{"compound": "Ba2O6PbSn", "space_group": "P4/mmm, tetragonal", "system": "-3% biaxial strain in (100), no Poisson relaxation", "method": "DFT-PBEsol", "E_strained − E_unstrained [meV atom⁻¹]": 31.04, "mean in-plane stress σ∥ (positive = tensile) [GPa]": -11.91}
{"compound": "Cl2FeGaO2", "system": "2D form", "method": "DFT (LDA)", "enthalpy of formation [eV per atom]": -1.51}
{"compound": "yttrium scandate (YScO3)", "space_group": "Imma, orthorhombic", "method": "WC", "remark": "doubtful: it includes the strain energy of another functional's geometry", "enthalpy of formation [eV per atom]": -3.78}
{"compound": "ordered Ge1.5Si1.5N4", "space_group": "C2, monoclinic", "system": "uniaxially strained by +2.4% along [001]", "method": "GLLB-SC", "remark": "doubtful", "hole conductivity effective mass (directional harmonic mean) [mₑ]": 1.451}
{"compound": "BNi6Sn2", "space_group": "P-62m, hexagonal", "method": "MACE-MPA-0 (machine-learned potential)", "bulk modulus [GPa]": 145}
{"compound": "ordered Hf0.75Zr0.25O2", "space_group": "Amm2, orthorhombic", "system": "+1.5% isotropic strain within the (001) plane", "method": "DFT (LDA)", "computed minimum direct energy gap [eV]": 4.145}
{"compound": "SSeTi", "system": "2D form, lattice fixed to that of SnSSe", "method": "DFT-HSE06", "computed minimum direct energy gap [eV]": 1.072}
{"compound": "Al4B4N7Sb", "space_group": "Pmm2", "method": "DFT (LDA)", "density of states within about 0.4 eV of the Fermi energy [states/eV per atom]": 0.060}
{"compound": "Co2GeLaSi", "space_group": "I4mm, tetragonal", "system": "-2.25% isotropic strain within the (110) plane", "method": "MACE-MPA-0 (machine-learned potential)", "volume per atom [Å3/atom]": 16.2}
{"compound": "2H-PbI2", "space_group": "P-3m1", "system": "-3.6% biaxial strain in the (0001) plane", "method": "PBE+D3(BJ)", "unit-cell edge length a [Å]": 4.395, "unit cell dimension c [Å]": 7.217, "crystallographic density Dx [g cm⁻³]": 6.342, "mean nearest-neighbour distance [Å]": 3.218, "shortest I nearest-neighbour distance [Å]": 3.218, "maximum first-shell I–neighbour separation r_max [Å]": 3.218, "experiment": "unstrained PbI2 (P-3m1): a = 4.54 Å, density = 6.16 g/cm³ (specific gravity)"}
{"compound": "C3HfSi2", "space_group": "P3m1, trigonal", "method": "DFT-PBE", "enthalpy of formation [eV per atom]": 0.16}
{"compound": "wurtzite indium arsenide", "system": "uniaxially strained by +1% along [1-100]", "method": "GFN1-xTB (tight binding)", "remark": "without LO-TO splitting", "top zone-centre optical mode [cm^-1]": 231, "experiment": "InAs (P63mc): highest zone-centre phonon = 217.2 cm⁻¹ (nanostructure, 78 K, Raman scattering)"}
{"compound": "willemite-II silicon nitride", "space_group": "I-43d, cubic", "system": "pressurized to 2 GPa", "method": "DFT-PBEsol", "unit-cell edge length a [Å]": 6.441, "crystallographic density Dx [g cm⁻³]": 3.487, "mean nearest-neighbour distance [Å]": 1.744, "shortest N nearest-neighbour distance [Å]": 1.744, "maximum first-shell N–neighbour separation r_max [Å]": 1.744, "volumetric change [%]": -0.758, "experiment": "Si3N4 (amorphous) at ambient pressure: density = 3.1 g/cm³ (298 K)"}
{"compound": "Ag4In", "space_group": "P-6m2, hexagonal", "system": "+3.6% isotropic strain within the (0001) plane", "method": "PBE+D3", "computed energy gap [eV]": 0.00}
{"compound": "ZrWNi", "space_group": "Imma", "system": "spins ferromagnetic", "method": "DFT-r2SCAN", "density of states within about 0.4 eV of the Fermi energy [states/eV per atom]": 0.970, "spin polarization around the Fermi energy [%]": 0.81, "largest local spin magnetic moment μ_spin [μ_B]": 0.453}
{"compound": "Cd2BeS2Se", "space_group": "P3m1", "method": "DFT-PBE", "bulk modulus [GPa]": 55}